Calculated properties

According to BEEF-vdW, C14 ScOs₂ has a lattice constant a of 5.223 Å and a lattice constant c of 8.546 Å. In the lab, ScOs2 (P63/mmc) shows a = 5.179, c = 8.484 Å (hexagonal Laves C14, MgZn2-type, 300 K, powder XRD).
At the PBEsol level, KSb5S8 (Pc) shows a lattice constant a of 8.211 Å, a lattice constant b of 19.266 Å, a lattice constant c of 11.883 Å and a cell angle β of 131.89 degrees.
According to RPBE, hexagonal Ni₂P has a lattice constant a of 5.915 Å and a lattice constant c of 3.406 Å. In the lab, it shows a = 5.859, c = 3.382 Å (diffraction).
At the optB88-vdW level, P-phase NaNbO3 (Pbcm) shows a lattice constant a of 5.519 Å, a lattice constant b of 5.593 Å and a lattice constant c of 15.534 Å. Experimentally, it has a = 5.514, b = 5.562, c = 15.55 Å (diffraction, on the paper's own axes).